| Crystal | Space group | System | Functional | Remark | Result | experimental value |
|---|---|---|---|---|---|---|
| PbCl2 | - | sheet | HSE06 | - | electron affinity χ 3.92 eV | - |
| In2NP | P3m1 | (11-20)-oriented surface, 9.7 Å film | LDA | doubtful: it includes the strain energy of another functional's geometry | specific surface energy 0.53 J/m2 | - |
| Hg3STe2 | P3m1 | V(Te)^{0} defect (site 1 of 2), 24-atom cell | MS2 | - | calculated electronic gap between occupied and empty levels 0.000 eV | - |
| ZnSiO3 | R32 | - | MACE-MPA-0 (machine-learned potential) | - | V/N 9.2 Å³ per atom | ZnSiO3 (C2/c): volume 11.05 Å³/atom (diffraction) |
| Zn2Te3O8 | C2/c | (001) surface, 5.8 Å film | HSE06@PBE | - | IP 7.06 eV | - |
| IrRu | R-3m | (11-20)-oriented surface, 8.0 Å film | rev-vdW-DF2 | - | work function φ 4.90 eV | - |
| body-centered cubic Ta | - | W(Ta) defect, 1 in 32 | PET-MAD-S 1.6 (machine-learned potential) | - | ΔE_sub -0.16 eV | - |
| antifluorite Li2Te | - | (111)-oriented surface, 11.3 Å film | PBEsol | - | calculated direct gap Eg,dir 3.073 eV | - |
| B6Mg2Mn | C2/m | (001)-oriented surface, 12.4 Å film | PBE | - | net magnetic moment μ 0.29 Bohr magnetons per atom | - |
| 1T-PtTe2 | - | Te(Pt)^{0} defect, 27-atom cell | PBEsol | - | electronic DOS in a window of about ±0.4 eV centered on the Fermi energy 0.430 states/eV per atom | - |
| Al12Cu3Pt | Im-3m | - | PET-OMat-S (machine-learned potential) | - | aggregate shear-wave velocity VS 2.040 km s⁻¹; Debye temperature from elastic constants 279.0 K | - |
| NaBaBi | P31m | neutral Na interstitial, 27-atom cell | PBEsol+D3(BJ) | doubtful | total spin magnetic moment of the cell 0.000 μ_B; largest on-site spin moment 0.000 μ_B | - |
| Mo3TaW | Cm | (010)-oriented surface, 6.7 Å film | r2SCAN | - | work function φ 4.76 eV | - |
| B32 NaTl | - | (001)-oriented surface, 9.3 Å film | PBEsol | - | work function φ 2.89 eV | - |
| N2TiZr | R-3m | (11-20)-oriented surface, 9.3 Å film | LDA | doubtful | electronic DOS in a window of about ±0.2 eV centered on the Fermi energy 0.345 states/eV per atom | - |
| PdNiSi2 | Pmn21 | - | PBEsol | - | V/N 13.3 Å³ per atom | - |